Calculated properties

crystal; space group; case; experiment; theory; remark; theoretical smallest direct gap [eV]
Ge3Se2O4; C2; -; -; DFT (LDA); -; 1.033
ordered Zr₀.₅Ti₀.₅O₂; P-4m2; -; Zr0.5Ti0.5O2 (alloy, Pbcn): band gap = 3.65 eV (diffuse reflectance at room temperature); vdW-DF; -; 2.482
ordered Ge₀.₂₅Si₀.₇₅; P3m1; -; -; PBE0; -; 1.961
wurtzite magnesium telluride; P6₃mc; from an initial WZ structure; band gap = 3.49 eV (β, wurtzite, direct); PBEsol+SOC; -; 2.093
hexagonal boron nitride; -; at p = 3 GPa; BN (hexagonal (h-BN), P63/mmc): smallest direct gap = 6.4 eV (film, 300 K, photocurrent spectroscopy); GW (G₀W₀@LDA); -; 4.567
ordered Zn₀.₅Hg₀.₅S; P-4m2; -; -; hybrid DFT (HSE06); -; 1.641
Ge₂HfO₆Ti; I4mm; -; -; RPBE; -; 2.638
MgZn2O3; Cm; +2.4% biaxial strain in the (100) plane; MgZn2O3 (alloy, P63mc): band gap = 3.99 eV (film, optical transmission); HSE06@PBE; -; 3.206
ordered Cd₀.₅Zn₀.₅S; P3m1; under uniaxial strain of -1.2% in the [1-100] direction; -; HSE06@PBE; -; 2.416
Ag₂Br₂ClIIn₂; P4mm; -; -; PBE0; -; 3.253
Li₂TaNbO₆ (lithium tantalum niobium oxide); P4/m; -; -; LDA (VWN); -; 2.308
BiSbSeTe₂; R3m; -; -; hybrid DFT (HSE06); -; 0.277
ordered Si₀.₅Ge₀.₅; Cm; -; -; GFN1-xTB (tight binding); -; 0.669
KNaO (potassium sodium oxide); F-43m; at p = 5 GPa; -; PBE+D3(BJ); -; 2.610
Ge₂N₄Sn; R3m; -; -; hybrid DFT (HSE06); -; 1.958
ordered In₀.₈Ga₀.₂As; Imm2; under +2.25% shear between [010] and [100]; In0.8Ga0.2As (alloy, zinc blende, F-43m): band gap = 0.51 eV (film, 300 K, photoluminescence); DFT (r2SCAN); doubtful: the gap is so narrow that the bands may be crossed or inverted; 0.104
GaAl₂As₃ (gallium aluminum arsenide); P3m1; (11-20)-plane biaxial strain: +2%, cell clamped out of plane; -; HSE06@PBE; -; 1.517
Os2Si3; Pbcn; -1.5% biaxial strain in the (001) plane; unstrained Os2Si3 (Pbcn): band gap = 2.3 eV (direct, approximate); PBE0@PBE; -; 1.760
Cd₂As₂O₇ (cadmium pyroarsenate); C2/m; in the Mg₂As₂O₇ lattice; -; PBE0; -; 5.166
Ge₂HfN₄; R3m; -; -; HSE06@PBE; -; 2.147
LaScO₃ (lanthanum scandate); P3m1; in the LaYO₃ lattice; unstrained LaScO3 (Pnma): band gap = 6.0 eV (onset of optical conductivity); HSE03; -; 4.881
BiGaTe₃ (bismuth gallium telluride); -; nanosheet; -; HSE03; -; 0.931
La2Se2HI; Pmm2; -; -; DFT (r2SCAN); -; 0.816
Ge₂O₆Sn; C222; in the SnSi₂O₆ lattice; -; DFT (PBE); -; 2.767